{"formula": "β-cadmium diphosphide", "sg": "No. 96", "case": "point defect H_i", "xc": "r2SCAN, against HSE06's band edges", "donor energy level below the bottom of the conduction band [eV]": 0.74, "deepest defect energy level (above the VBM or below the CBM, whichever is closer) [eV]": 0.74, "acceptor ionisation energy (E_A − E_V) [eV]": 1.41, "H⁺ interstitial formation energy at the valence band edge [eV]": 0.42}
{"formula": "Fe4 Ge2 Y1", "sg": "No. 58", "case": "ISPIN = 1", "xc": "DFT (r2SCAN)", "cell volume per atom [Å³/atom]": 14}
{"formula": "MnCuGa", "sg": "P63/mmc", "xc": "DFT (r2SCAN)", "elongation of the Wulff shape": 1, "Wulff shape flatness": 1.24, "largest {hkl} Wulff area fraction [%]": 64, "weighted surface energy of the Wulff shape [J m⁻²]": 1.39, "E_f of a 5 nm nanoparticle [eV/atom]": -0.037, "sphericity of the equilibrium crystal shape": 0.93}
{"formula": "Ag1 Ga1 Hg2 S4", "sg": "No. 31", "xc": "r2SCAN+rVV10", "hydrogenic donor binding energy [meV]": 6.0, "a_B* of a hydrogen-like donor [Å]": 80.6, "static permittivity ε_s in the screened Coulomb potential of a point charge": 14.9}
{"formula": "Al1 Ga2 Ge5 Ti4", "sg": "No. 119", "xc": "DFT (r2SCAN)", "shear modulus [GPa]": 85, "E [GPa]": 205}
{"formula": "Ca1 Ge3", "sg": "No. 139", "xc": "r2SCAN+rVV10", "shear modulus [GPa]": 37, "E [GPa]": 91}
{"formula": "Cu2HgSiTe3Se", "sg": "Cm", "xc": "r2SCANh", "enthalpy of formation [eV/atom]": -0.2}
{"formula": "Fe1 Re3", "sg": "No. 139", "xc": "DFT (r2SCAN)", "shear modulus [GPa]": 143, "E [GPa]": 373}
{"formula": "Ru2 Ta1 Y1", "sg": "No. 225", "case": "(110) facet", "xc": "DFT (r2SCAN)", "electron work function [eV]": 3.8}
{"formula": "ordered Ga0.75Al0.25N", "sg": "No. 6", "case": "ion: Cu, by: interstitial, directions: 1", "xc": "a search for hops corrected in HSE06 (with a learned potential, which alone relaxed some or all structures)", "HSE06 migration barrier of interstitial Cu along the lowest-energy path [eV]": 0.73}
{"formula": "He1 Nb10 Si6", "sg": "No. 189", "case": "ISPIN = 1", "xc": "DFT (r2SCAN)", "cell volume per atom [Å³/atom]": 16}
{"formula": "KSbO3-type La3Ir3O11", "xc": "DFT (r2SCAN)", "cell volume per atom [Å³/atom]": 13, "experiment": "volume = 12.60 Å³/atom (diffraction)"}
{"formula": "Cu1 Ga1 Ge1 Te4", "sg": "No. 82", "xc": "r2SCAN+rVV10", "magnetic moment per atom [μB per atom]": 0.0}
{"formula": "indium(I) selenide", "sg": "No. 164", "xc": "r2SCAN+rVV10", "shear modulus [GPa]": 18, "E [GPa]": 47}
{"formula": "Li2Mn2C12O12·2H2O", "sg": "No. 14", "xc": "hybrid DFT (HSE06)", "calculated band gap [eV]": 4.2}
{"formula": "Ag2HgSiTe2Se2", "sg": "C2", "case": "interstitial Al", "xc": "the study of a defect in HSE06 (with r2SCAN+rVV10's lattice and size correction)", "ionisation energy of the defect's deepest level with respect to the nearer band edge (HSE06) [eV]": 0.32}
{"formula": "CaCuO2", "sg": "P4/mmm", "xc": "r2SCANh", "enthalpy of formation [eV/atom]": -2.0}
{"formula": "PbHg7Cd24Se32", "sg": "P-43m", "xc": "r2SCAN+rVV10", "cell volume per atom [Å³/atom]": 29}
{"formula": "Ba1 Cu2 Ge1 S4", "sg": "No. 152", "xc": "hybrid DFT (HSE06)", "calculated direct gap E_g^dir [eV]": 2.49, "calculated band gap with SOC [eV]": 2.46, "mass per unit volume [g/cm³]": 4.40, "energy above the convex hull of competing phases [meV atom⁻¹]": -27, "experiment": "band gap = 2.47 eV (powder), band gap = 2.49 eV (UV-vis diffuse reflectance); Ba1 Cu2 Ge1 S4 (trigonal): density = 4.432 g/cm³ (single crystal, calculated from X-ray cell)"}
{"formula": "ilmenite lithium niobate", "case": "point defect Zn_i", "xc": "DFT (r2SCAN)", "remark": "with one Li atom pushed out of its site", "ΔV on adding one Zn atom [Å3]": 13.2}
{"formula": "Ca2 Cl5 Tl1", "sg": "No. 63", "xc": "r2SCAN+rVV10", "enthalpy of formation [eV/atom]": -2.4}
{"formula": "Ba1 Cu1 Se2", "sg": "No. 129", "xc": "HSEsol", "mass per unit volume [g/cm³]": 6.05, "energy above the convex hull of competing phases [meV atom⁻¹]": 34}
{"formula": "As4 In2 Mg1 Sn1", "sg": "No. 121", "xc": "DFT (r2SCAN)", "mass per unit volume [g/cm³]": 4.97, "energy above the convex hull of competing phases [meV atom⁻¹]": 0, "cohesive energy per atom [eV/atom]": 3.06}
{"formula": "Nb1 O32 Si7 Zr8", "sg": "No. 82", "xc": "DFT (r2SCAN)", "magnetic moment per atom [μB per atom]": 0.0}